DFT (PBE) gives GaAlNP in P3m1 (remark: without LO-TO splitting) a highest-frequency Γ mode without LO–TO splitting of 546 cm⁻¹.
PBE+D3 predicts that thortveitite-type In2Ge2O7 in C2/m (+2.4% uniaxial strain along [001]) has a calculated E_g (direct) of 1.919 eV. Measurements on unstrained In2Ge2O7 (C2/m) find a band gap of 4.43 eV.
DFT (PBEsol) gives wurtzite cadmium selenide in P63mc a volume of 28.3 Å3/atom. In experiments on CdSe (P63mc), the volume is 28.05 Å³/atom (diffraction).
PBE+D3(BJ) gives YAl3B4N8 in Pmm2 (remark: doubtful) a density of electronic states g(E) within roughly 0.4 eV on either side of the Fermi level of 0.231 states/eV per atom.
DFT (PBE) gives SrCuF3 in P2/m a volume of 21.5 Å3/atom.
PBEsol+D3 gives ZnSiO3 (zinc metasilicate) in Imm2 (+2% biaxial strain in the (010) plane) an electron effective mass of 0.31 m0.
DFT (PBE) gives a nanosheet of ordered W0.5Mo0.5Se0.75S0.25Te (+1% biaxial strain in its plane) an electron effective mass of 0.49 m0.
SevenNet-l3i5+D3(BJ) (machine-learned potential) predicts that ordered Na0.75Li0.25Br0.25Cl0.75 in Ima2 has a shear sound speed (polycrystalline) of 1.146 km/s and a Debye temperature from elastic constants of 129.0 K.
PET-OMat-S (machine-learned potential) predicts that BaSrPCl in P4/mmm has a volume of 32.2 Å3/atom.
DFT (PBEsol) gives CdMnTe2 in Pm a volume of 31.8 Å3/atom.
DFT (PBEsol) gives a nanosheet of SnSb2S2Te2 (+0.5% biaxial strain in its plane) an energy relative to the unstrained structure of 0.293 meV atom⁻¹ and an avg. in-plane σ_2D (tension > 0) of 0.501 N/m.
LDA (VWN) gives K4AgAuBi2 in C2/m (+1% biaxial strain in the (100) plane) a hole conductivity effective mass (directional harmonic mean) of 1.072 m0.
WC predicts that half-Heusler ScAuSn (remark: doubtful: the gap is so narrow that the bands may be crossed or inverted) has a calculated E_gap of 0.14 eV.
PET-OMat-S (machine-learned potential) predicts that ordered BaZr0.5Ti0.5O3 in Amm2 (-1.5% biaxial strain in the (001) plane) has a volume of 14.2 Å3/atom.
HSE06@PBE predicts that zinc-blende ZnS in F-43m has a calculated E_g (direct) of 3.385 eV. When it is measured, the band gap is 3.84 eV (β, zincblende).
PET-OMat-S (machine-learned potential) predicts that Au3In2Sn in C2/m (remark: without LO-TO splitting) has a highest-frequency Γ mode without LO–TO splitting of 147 cm⁻¹.